Formula  Symmetry  Case  Theory  Calculated VBM–CBM gap [eV]  experimental value
Ti3IrO  Cmcm, orthorhombic  -  r²SCAN  0.00  -
Mg5ZnGa4  P4/mmm  (110) surface, 4.7 Å film  HSE  0.00  -
scheelite rubidium perrhenate  -  -  AM05  4.24  -
HfZrRuRh  F-43m, cubic  (110) surface plane, 6.9 Å thick layer  HSE  0.00  -
Nb4AlSiC2  P-6m2, hexagonal  (11-20) surface plane, 7.8 Å thick layer  HISS  0.00  -
YNiGe2  Cmcm  (100) surface, 4.0 Å film  r2SCAN+rVV10  0.00  -
HfPt2S2Se4  C2/m  sheet, 1 layer  HSE06+D3  1.67  -
CsSr2O6I  R3  -  HSEsol  4.15  -
ScAuAg  P4/nmm, tetragonal  (100) surface plane, 8.8 Å thick layer  r²SCAN  0.00  -
LaGa2Al4  Cmmm, orthorhombic  (100) surface plane, 10.6 Å thick layer  HSE  0.00  -
Y6Al2C  Fm-3m  -  N12  0.00  -
ZrTiPd6  P63/mmc, hexagonal  -  v2-sregTM  0.00  -
CdHg4SeSTe3  Pm, monoclinic  -  PBEsol+D3(BJ)  0.00  -
Ag2Te3S  Cc, monoclinic  (010) surface plane, 6.0 Å thick layer  BEEF-vdW  0.00  -
Zr4CoIrPt2Cu4Al4  I-42m, tetragonal  -  r²SCAN  0.00  -
monoclinic zinc molybdate  -  (001) surface plane, 9.7 Å thick layer  r2SCAN+rVV10  3.05  bulk ZnMoO4 (P2/c): band gap = 3.17 eV (powder, diffuse reflectance)
CsAlBiH  P3m1  -  HSE  1.16  -
CuFeSb  P4/nmm  (100) surface, 9.6 Å film  HSE  0.00  -
SrNiCu2Ga4  R-3m  -  HSE03  0.00  -
TiTe3  P21/m  -  rVV10  0.00  -
NbMoAs4  P2/m  -  HSE  0.00  -
TiZn  P4/mmm, tetragonal  (101) surface plane, 18.0 Å thick layer  r²SCAN  0.00  -
NiPS  P21/c  (010) surface, 8.2 Å film  PBEsol+DMFT  0.00  -
Ba2SiSe2S3  Cm  -  r2SCAN50  4.17  -